First-principles data

Q: What does PBEsol give for an O dopant on a N site (site 1 of 2) in monoclinic Ta3CN2 (space group Cm) (1 in 12)?
A: The unit-cell edge length a is 7.683 Å, the length of lattice vector b is 2.956 Å, the unit-cell edge length c is 5.861 Å, the ⟨d_NN⟩ (dopant site, 6-fold coordination) is 2.257 Å and the change in cell volume per atom is 0.097 %.

Q: What does LDA give for monoclinic LiTaO3 (space group C2/m)?
A: The formation energy from the elements is -2.98 eV atom⁻¹.
As measured, LiTaO3 (rhombohedral, R3c) has a formation enthalpy of -1416 kJ/mol, or -2.935 eV/atom (powder, 298 K, oxide melt solution calorimetry with thermochemical cycle).